Simulation summary

ammonium chloride phase III by PBEsol → atomic volume 9.0 A^3/atom
cubic YTaAl4 (space group F-43m), fixed ScTaAl4 cell by HISS → computed energy band gap 0.00 eV
KLiO (space group P4/nmm) by PBEsol → long-wavelength index of refraction (isotropic average) 1.794, birefringence n∥ − n⊥ relative to the optic axis 0.019
orthorhombic LaYBi (space group Fmmm) by r2SCAN → electronic density of states near the Fermi level (within about 0.4 eV) 0.890 states/eV per atom
tetragonal PbCdZn6Se8 (space group P-42m) by r2SCAN → electron effective mass 0.22 m_e
SrSWO6 (space group P3) by PBEsol → hole conductivity effective mass (directional harmonic mean) 7.026 m_e, Hill shear modulus 20.19 GPa, E_Hill 53.31 GPa, C11 88.57 GPa, C12 54.40 GPa
Sc2Si3Ge (space group R-3m) by HISS → lowest zone-center optical phonon frequency (negative if imaginary) 82.88 cm-1
foordite tin niobate, -4.5% (001) biaxial strain, out-of-plane dimension fixed by DD-PBE0 → computed Eg^dir 2.375 eV
rhombohedral Cd3BeSe4 (space group R3m) by r2SCAN → atomic volume 25.9 A^3/atom
tetragonal La2AuSb (space group P4/mmm) by PET-OMat-S (machine-learned potential) → K0 58 GPa
SrMg2P2 (space group P-3m1) by PET-OMAD-S+D3(BJ) (machine-learned potential) → Tr(κL)/3 at room temperature 7.923 W/(m·K), lattice thermal conductivity perpendicular to the c axis at room temperature 8.357 W/(m·K), lattice thermal conductivity in the c direction at room temperature 7.054 W/(m·K), directionally averaged lattice thermal conductivity at room temperature without isotope scattering 8.024 W/(m·K)
calcium metagermanate perovskite (space group Pnma), [001] axis strained uniaxially by +1% by HSE06 → computed energy band gap 3.87 eV
tetragonal germanium disulfide (space group I-42d), -1.5% biaxial strain parallel to (001) by mTASK → computed Eg^dir 4.032 eV
triclinic Ca3Sn2GeTe6 (space group P1) by optB88-vdW → atomic volume 32.9 A^3/atom
trigonal CaSn2 (space group P-3m1), +4.5% uniaxial deformation along [11-20], cell otherwise fixed by PET-OMat-S (machine-learned potential) → lowest zone-center optical phonon frequency (negative if imaginary) 97.72 cm-1
monoclinic Al2HfO5 (space group C2/c) by PBEsol → speed of sound (shear waves, polycrystal) 4.211 km s⁻¹, Debye temperature from elastic wave velocities 643.8 K
wolframite indium tantalate (space group P2/c), +0.5% biaxial strain parallel to (001) by HSE06 → atomic volume 12.1 A^3/atom [measured: unstrained InTaO4 (P2/c): volume = 11.98 Å³/atom (diffraction)]
monoclinic Ba2CaB2Se6 (space group C2/m) by HISS → computed energy band gap 2.92 eV
tetragonal Ta2VRh (space group P4/mmm) by PET-OMat-S (machine-learned potential) → atomic volume 15.9 A^3/atom
orthorhombic Lu2Mn3NiGe4 (space group C222) by r2SCAN (remark: doubtful) → E_form -0.52 eV atom⁻¹
BaSrCl4 (space group P4/mmm) by r2SCAN → atomic volume 30.7 A^3/atom
scheelite-type lutetium orthovanadate (space group I41/a) by PBEsol → average ε∞ 5.338, long-wavelength index of refraction (isotropic average) 2.310, birefringence n∥ − n⊥ relative to the optic axis -0.123
monoclinic SrMg3SnN4 (space group Cm), +2.25% biaxial strain parallel to (001) by r²SCAN+rVV10 → total energy per atom referenced to zero strain 7.112 meV/atom, average of the two in-plane principal stresses (tension taken as positive) 3.420 GPa
K2SCl4IBr (space group I4) by HSE06 → computed energy band gap 2.16 eV